* Br₃Cl₃Cs₂Ti(112̄0) (R3m, #160), t_film = 14.8 Å: r2SCAN+rVV10 ionization potential (IP) 6.8 eV
* HfN₄Ti₃ (R3̄m, #166), O_N defect (next to 3 Hf and 3 Ti), 1 out of 16: r²SCAN lattice parameter a 3.061 Å, cell parameter along the c axis 29.81 Å, average nearest-neighbor distance at the 6-coordinate dopant site 2.259 Å, relative change in mean atomic volume 0.191 %
* Mg₂O₈Ti₃(100) (C2/m, #12), t_film = 4.9 Å: GGA-PBEsol (remark: doubtful: it includes the strain energy of another functional's geometry) γ_surf 0.8 J/m2
* AlIn₃P₄ (P4̄3m, #215), Si_Al defect, 1 out of 4: r²SCAN calculated widest DOS gap near the Fermi level EF 1.522 eV, calculated HOMO-LUMO gap 0.000 eV [lab value: AlIn3P4 (alloy, P63mc): band gap = 2.05 eV (nanostructure, 300 K, cathodoluminescence)]
* HNa (I4/mmm, #139), neutral V_Na defect, 32-atom supercell at +1% (001) epitaxial strain: GGA-PBE total magnetization of the cell 0.999 μB, maximum local spin moment 0.037 μB
* Fe2P (P-62m): PET-OMat-S (machine-learned potential) ΔHf -0.5 eV/atom [lab value: formation enthalpy = -39 kcal/mol, or -0.564 eV/atom (298 K)]
* AlAs, neutral Al_As defect, 32-atom host supercell, Al-rich regime: GGA-PBEsol defect formation energy 3.0 eV
* Ga₂NiS₄ (P3̄m1, #164), freestanding sheet, 2L: vdW-DF-cx (remark: doubtful: the smearing may have much effect on the result) DOS within ~0.2 eV of EF 0.486 states/eV per atom, spin polarization ratio near the Fermi energy -24.26 %, maximum local spin moment 0.966 μB
* Al₃Ga₂InTe₆, neutral V_Te defect (next to 3 Al) in a sheet, 36-atom host supercell: HSEsol (remark: doubtful) electron affinity χ 4.4 eV
* CaO₆SrTi₂ (Fm3̄m, #225): GGA-PBEsol theoretical density 4.573 g/cc, mean NN distance 2.096 Å, lattice parameter a 7.742 Å, Sr–neighbour distance averaged over the 12 closest atoms 2.737 Å, Ca–neighbour distance averaged over the 12 closest atoms 2.737 Å
* Pb₅Sb (R32, #155), neutral V_Pb defect (next to 10 Pb and 2 Sb), 24-atom host supercell, Pb-rich regime: optB88-vdW (remark: doubtful: it includes the strain energy of another functional's geometry) defect formation energy 0.1 eV
* MoTe4Br (P-1), sheet, 2 layers: HSE calculated lowest direct bandgap 1.452 eV
* MgRuSn₄ (I4/mcm, #140), neutral V_Ru defect, 24-atom host supercell: GGA-PBEsol (remark: doubtful) DOS within ~0.4 eV of EF 0.349 states/eV per atom
* InGaAl2AsSb3 (Pm): GGA-PBEsol ΔHf -0.1 eV/atom
* In₂N₅Sc₂Y (C2/m, #12), neutral Sc_In defect, 30-atom host supercell: HSE calculated widest DOS gap near the Fermi level EF 2.478 eV, calculated HOMO-LUMO gap 2.478 eV
* CuAu-ordered GaInP₂: PBE+D3 cell volume per atom 24 Å^3/atom
* MoS₄Ta (P6̄m2, #187), Te_S defect (next to 3 Ta), 1 out of 16: rev-vdW-DF2 ΔE_sub 1.6 eV
* MoSeTe₃Ti (P3m1, #156), Cl_Te defect (site 1 of 3), with 16.7% chlorine: PBE0 (remark: doubtful: the moment doesn't fit the electron count, so bands are partly filled on this k-mesh) calculated HOMO-LUMO gap 0.000 eV, total magnetization of the cell 1.125 μB, maximum local spin moment 0.877 μB
* Sn3SiGe8 (P31m): GGA-PBEsol cell volume per atom 25 Å^3/atom
* rutile O₂Sn(001), t_film = 6.4 Å: PET-MAD-S 1.6+D3(BJ) (machine-learned potential) γ_surf 2.2 J/m2
* GeSi₂ (Pm, #6), neutral V_Si defect (site 6 of 8), 24-atom host supercell: GGA-PBE average outward movement of the atoms coordinating the defect site 0.340 Å, maximum host-atom displacement Δr_max 0.729 Å
* Mo₃N₄V (P3̄m1, #164), F_N defect (next to 6 Mo), 25% F-doped, under -1% (0001) epitaxial strain: GGA-PBEsol (remark: doubtful) cell parameter along the c axis 13.32 Å, relative change in mean atomic volume 19.60 %
* HfNTi (Pmn2₁, #31): PET-OMAD-S (machine-learned potential) modulus of rigidity (Hill average) 110.0 GPa, polycrystalline Young's modulus (Hill) 273.7 GPa
* CZr (P6₃mc, #186), Sn_Zr defect (site 1 of 3), 1 out of 18: r²SCAN calculated widest DOS gap near the Fermi level EF 0.954 eV, calculated HOMO-LUMO gap 0.954 eV
* BiSbSeTe₂, neutral V_Sb defect (next to 1 Se and 5 Te) in a sheet, 20-atom host supercell: GGA-PBE vertical distance between the top and bottom atoms 7.729 Å, average outward movement of the atoms coordinating the defect site -0.025 Å, maximum host-atom displacement Δr_max 1.368 Å
* AuCu₃(112̄0) (R3̄m, #166), t_film = 5.4 Å: PET-OMat-S (machine-learned potential) γ_surf 1.2 J/m2
* Sn2GeSeTe2 (P3m1), (11-20) surface, 6.4 Å film: LDA electron affinity χ 4.4 eV
* GaInSSe (R3m, #160): r2SCAN+D3(BJ) calculated lowest direct bandgap 1.122 eV
* S₂SeTi₂ (P3̄m1, #164), freestanding sheet, 2L: GGA-PBEsol (remark: doubtful) DOS within ~0.2 eV of EF 0.670 states/eV per atom
* HfZrSi2, (100) film, about 11 Å thick (on the ordered crystal's own axes), with Ta for the outermost Zr: GGA-PBE calculated bandgap energy 0.0 eV
* rhombohedral perovskite KNbO₃, Ta_Nb defect, 1 out of 9: HSE06@PBE calculated widest DOS gap near the Fermi level EF 4.003 eV, calculated HOMO-LUMO gap 4.003 eV
* C₂Ge₃Si₃Sn₂ (Cm, #8), Al_Sn defect (4-fold site), 1 out of 6: GGA-PBEsol DOS within ~0.4 eV of EF 0.179 states/eV per atom